Simulation summary

With PET-OMat-S (machine-learned potential), we obtain for the ruthenium palladium nickel germanide RuPdNi2Ge4 in Pm, No. 6 (-1.5% biaxial strain in the (001) plane) a volume of 14.6 Å³ per atom. Calculations on CoCu in Cmmm with EAM (force field) yield a volume of 11.7 Å³ per atom. Calculations on ZrSi2 (zirconium disilicide) in I4/mmm, No. 139 with r²SCAN yield a volume of 16.4 Å³ per atom. In the lab, ZrSi2 (Cmcm) shows a volume of 16.79 Å³/atom (diffraction). With PBE, we obtain for Pt3NiGe2Si2 in Pm a volume of 15.4 Å³ per atom. With PBE+D3, we obtain for Al1 Ga5 N5 P1 in P3m1, No. 156 (+1.5% biaxial strain in the (0001) plane) a volume of 13.1 Å³ per atom. With PET-OMAD-S (machine-learned potential), we obtain for MoSiC2 in Pm (Pm order with 50% unlike pairs) a volume of 11.4 Å³ per atom. With r²SCAN+SOC, we obtain for rutile SnO2 in P42/mnm (+2% biaxial strain in the (110) plane) a volume of 12.5 Å³ per atom. As measured, unstrained SnO2 (P42/mnm) has a volume of 11.91 Å³/atom (diffraction). Calculations on AuGaSSe in P-3m1 with PBE+D3(BJ) yield a volume of 21.0 Å³ per atom. Calculations on BaZrFe4P4 in C2/m (+0.8% biaxial strain in the (100) plane) with PET-OMat-S (machine-learned potential) yield a volume of 15.2 Å³ per atom. Calculations on La2AgCuGe4 in P-4m2 with MACE-MPA-0 (machine-learned potential) yield a volume of 22.8 Å³ per atom. With PBE, we obtain for the molybdenum nickel carbide Mo6Ni11C5 in C2/m, No. 12 a volume of 10.7 Å³ per atom. With PET-OMat-S (machine-learned potential), we obtain for CoPd3Ge2 in Amm2 a volume of 15.1 Å³ per atom. With Stillinger-Weber (force field), we obtain for the cadmium zinc selenide Cd2ZnSe3 in P3m1, No. 156 a volume of 25.9 Å³ per atom. With PBEsol, we obtain for Ge1 O8 Sn3 in I-42m, No. 121 (-1.2% biaxial strain in the (001) plane) a volume of 10.7 Å³ per atom. Calculations on rock-salt sodium chloride in Fm-3m, No. 225 with PBEsol yield a volume of 21.9 Å³ per atom. When it is measured, the volume is 22.42 Å³/atom (295 K, diffraction). With PBE, we obtain for Ge1 N2 Ti1 in R-3m, No. 166 (at 15 GPa) a volume of 10.3 Å³ per atom.